Simulation summary

- Al<sub>4</sub>Rh<sub>3</sub>Ru (space group P4/mmm, no. 123): DFT-PBEsol stiffness matrix element C33 374.5 GPa, stiffness matrix element C44 120.3 GPa, Hill-averaged Poisson ratio 0.263, polycrystalline longitudinal sound velocity 6.768 km s⁻¹, transverse elastic wave velocity in the polycrystal 3.838 km s⁻¹, Debye temperature from elastic constants 538.7 K
- SnHgCuAgS<sub>4</sub> (space group I-4, no. 82), +0.5% biaxial strain in the (100) plane: r²SCAN+D3(BJ) E<sub>strain</sub> 0.180 meV/atom, average in-plane normal stress (+ tensile, − compressive) 0.254 GPa
- WFeBa<sub>2</sub>O<sub>6</sub> (space group Fm-3m, no. 225): DFT (LDA) magnetization M 0.4 μB per atom
- FeLiF<sub>6</sub> (space group R-3, no. 148), +1.8% shear strain between [0001] and [11-20]: DFT-PBEsol computed E<sub>gap</sub> 1.5 eV
- Al<sub>4</sub>ZnTi<sub>5</sub> (space group P4/mmm, no. 123): DFT (LDA) V/N 15 A^3/atom
- gamma-CuI (space group F-43m, no. 216): DFT (LDA) (remark: without LO-TO splitting) highest optical phonon frequency at Γ 156 1/cm; vs experimental value: highest zone-centre phonon = 133 cm⁻¹ (single crystal, 80 K, Raman)
- Au<sub>4</sub>Lu (space group I4/mmm, no. 139): DFT-PBEsol V/N 19 A^3/atom
- Fe3Pt3Sb2As (space group P-6): PET-OMat-S (machine-learned potential) lowest zone-center optical phonon frequency (negative if imaginary) -45.42 1/cm